Simulation summary

Crystal	Space group	System	experiment	Functional	Remark	Result
AgPAsI	#25	(110) facet, d_slab = 11.0 Å	-	PBE+D3(BJ)	doubtful: the cells may differ in a second way, such as a distortion that only some of them made, so their differences needn't come from the stated change	theoretical band gap 0.0 eV
GaAl₂P₃	#156	(112̄0) facet, d_slab = 5.8 Å	-	DFT (PBE)	-	theoretical band gap 0.4 eV
WMoTe₄	-	2D slab, in-plane strain εxx = εyy = +0.8%	-	DFT (PBE)	-	a-axis lattice constant 3.576 angstrom; length of lattice vector b 6.195 angstrom; vertical height h between the lowest and highest atoms 3.608 angstrom
Rb2PdC2	P-3m1	(11-20) surface, 5.3 Å film	Rb2PdC2 (P-3m1): optical gap 2.77 eV (at the absorption edge's inflection point, at an unstated temperature, by diffuse reflectance, on a powder)	HSE06@PBE	-	theoretical band gap 1.6 eV
GaN	-	(101̄0) slab, thickness ~8 Å, B replacing the outermost Ga atoms	-	DFT (PBE)	-	EA 3.8 eV
tetragonal SiS2	I-42d	-	volume 21.34 Å³/atom (diffraction)	DFT (PBEsol)	-	average volume per atom 22 Å3/atom
MgSiO₃	#12	(100) facet, d_slab = 6.3 Å	-	DFT (PBE)	-	mean nearest-neighbor separation 1.725 angstrom; slab thickness d between the centres of the outermost atoms 5.850 angstrom; shortest interatomic distance 1.635 angstrom
t-HfO₂	-	Ta-for-Hf substitution (Ta_Hf), 1 of 8 replaced	undoped HfO2 (monoclinic, P21/c): band gap 5.7 eV	DFT (PBEsol)	-	theoretical widest gap in the density of states around EF 3.830 eV; theoretical energy gap between occupied and unoccupied states 0.000 eV
ZrOS	P213	(001) surface, 11.4 Å film	-	DFT-LDA	-	EA 3.2 eV
Ni₃Sn₄	#12	-	formation enthalpy -168 kJ/mol (298 K)	PW91	doubtful: it includes the strain energy of another functional's geometry	formation energy -0.2 eV per atom
HfNi₂Si₂	#139	(100) facet, d_slab = 3.8 Å	-	DFT (PBE)	-	surface energy σ 2.0 J m-2
GaAl₂P₂As	#44	(010) facet, d_slab = 11.7 Å	-	HSE06@PBE	-	EA 4.1 eV